First-principles data

Q: What does DFT (r2SCAN) give for TaCuRb2S4 (Fddd)?
A: The effective static dielectric constant seen by a point charge is 6.8.

Task: estimate the DFT (r2SCAN) result for interstitial H in rock-salt SrTe (Fm-3m).
Answer: H–host binding energy for a single guest atom -1.75 eV, change in cell volume induced by one extra hydrogen atom 1.6 Å³ and net cell magnetic moment change ΔM for one added H atom 0.99 μB

Q: What does DFT (r2SCAN) give for Ni5La9O19 (P4/mmm)?
A: The enthalpy of formation is -2.89 eV/atom.

Q: What does hybrid DFT (HSE06) give for La16Mo7TeO48 (Cm)?
A: The net spin moment is 0.00 μB/atom.

Task: estimate the r2SCAN+rVV10 result for Al2La2Ge (Cmcm) (temperature: 300) (remark: without scattering by electrons or spins; metallic, and in good metals electrons carry most of the heat; the lattice part leaves out scattering by electrons, so may be too high).
Answer: LTC in the direction of easiest heat flow at 300 K from the phonon Boltzmann equation at the r2SCAN level 5.92 W/m-K, Tr(κ_L)/3 of the isotopically pure material at 300 K (BTE, r2SCAN functional) 4.71 W/m-K, phononic thermal conductivity κ_ph parallel to the crystallographic a axis at 300 K from the BTE at the r2SCAN level 4.86 W/m-K, BTE-calculated b-direction phonon thermal conductivity κ_ph at 300 K in r2SCAN 3.20 W/m-K and lattice thermal conductivity along the c axis at 300 K (BTE, r2SCAN) 5.92 W/m-K

Q: What does the study of a defect (r2SCAN, against HSE06's band edges) give for the Cu_Sn defect in SnTi3O8 (Immm)?
A: The energy of formation of the defect with the Fermi energy at the gap centre, in the growth limit that favours it is 0.99 eV and the defect formation energy E_f (most stable site, E_F at mid-gap, growth conditions favoring the defect) is 0.99 eV.

Task: estimate the r2SCAN+rVV10 result for InBiS3 (P2_1/m).
Answer: K_0 41 GPa

Q: What does DFT (LDA) give for interstitial C in Zr5NbC6 (C2/m)?
A: The C–host binding energy for a single guest atom is -3.25 eV, the change in cell volume induced by one extra carbon atom is 7.7 Å³ and the net cell magnetic moment change ΔM for one added C atom is 0.00 μB.

Task: estimate the DFT (r2SCAN) result for ZnPtBa (11-24) (P6_3/mmc).
Answer: workfunction 2.77 eV

Q: What does r2SCAN+rVV10 give for GaSiS3 (P-31m)?
A: The volume per atom is 19.9 A^3/atom.

Q: What does r2SCAN+D4 give for BiSb2Te4 (0001) (R-3m)?
A: The surface energy is 0.15 J m⁻².

Task: estimate the r2SCAN+rVV10 result for α-Cu2BaSe2.
Answer: calculated band-gap energy 1.01 eV
Experimentally, Cu2BaSe2 (Pnma) has a band gap of 1.8 eV (powder, 295 K, diffuse reflectance).

Task: estimate the DFT (r2SCAN) result for TiGdSbO6 (P312).
Answer: K_0 158 GPa

Task: estimate the r2SCAN+U result for Ti2Rb2O5 (C2/m).
Answer: net spin moment 0.00 μB/atom

Task: estimate the r2SCAN+rVV10 result for SnPd6Sr2 (C2/m).
Answer: elongation of the Wulff shape 1.03, Wulff shape flatness 1.03, Wulff area fraction of the main facet family 11 %, average surface energy of the equilibrium crystal shape 1.31 J m⁻², 5 nm particle formation energy -0.389 eV/atom and equilibrium morphology sphericity 0.97

Task: estimate the HSE06 (on a learned potential's structures, which DFT didn't relax again where its forces were small, with any size correction from that potential's own relaxations, and in HSE06's lattice) result for aeschynite-type Ta2CaO6.
Answer: E_m (Cu_i, lowest-barrier path, HSE06) 1.199 eV